compound  symmetry  case  theory  remark  highest zone-center phonon frequency [cm⁻¹]  expt.
cubic Laves phase Au<sub>2</sub>Pb  -  +3.6% equibiaxial strain in (110)  SevenNet-0 (machine-learned potential)  without LO-TO splitting  151  -
wurtzite InSb  P63mc  -  WC  without LO-TO splitting  181  InSb (F-43m): highest zone-centre phonon 184.8 cm⁻¹
Ga<sub>3</sub>PAs<sub>2</sub>  P3m1  -0.75% equibiaxial strain in (0001)  SevenNet-0 (machine-learned potential)  without LO-TO splitting  342  -
aluminum tantalum sulfide (AlTaS<sub>4</sub>)  I4<sub>1</sub>md  -  SevenNet-0 (machine-learned potential)  without LO-TO splitting  408  -
La<sub>2</sub>I<sub>3</sub>Br<sub>3</sub>  P-6  -  DFT (PBEsol)  without LO-TO splitting  145  -
NaCuO  F-43m  -  DFT (PBE)  without LO-TO splitting  291  -
Ti4C3N  Pm-3m  +3% uniaxial strain along [001]  DFT (PBEsol)  without LO-TO splitting  618  -
intermetallic W<sub>3</sub>Ni<sub>2</sub>Al<sub>4</sub>  C222  -  MACE-MPA-0 (machine-learned potential)  without LO-TO splitting  362  -
yttrium boride (YB<sub>6</sub>)  Pm-3m  -  PET-MAD-S 1.6 (machine-learned potential)  without LO-TO splitting  1376  -
GeCl<sub>2</sub>  -  nanosheet  r2SCAN meta-GGA  without LO-TO splitting  267  -
B<sub>3</sub>N<sub>2</sub>P  Imm2  -  GFN1-xTB (tight binding)  without LO-TO splitting  982  -
BaTiAu4Al4  P4mm  -  PET-OMat-S (machine-learned potential)  without LO-TO splitting  387  -
Hg<sub>2</sub>PCl  P3m1  keeping the Cd<sub>2</sub>PCl lattice  PBE+D4  without LO-TO splitting  290  -
lutetium silver sulfide (LuAgS<sub>2</sub>)  I4<sub>1</sub>/amd  +1.6% equibiaxial strain in (100)  PET-OMat-S (machine-learned potential)  without LO-TO splitting  307  -
hexagonal-diamond Ge  P63/mmc  +1.2% biaxial strain in the (0001) plane  LAK  without LO-TO splitting  289  unstrained Ge (4-layer polytype, P63/mmc): highest zone-centre phonon 299 cm⁻¹ (powder, Raman)
In3GaAs4  R3m  -  DFT (PBEsol)  without LO-TO splitting  247  -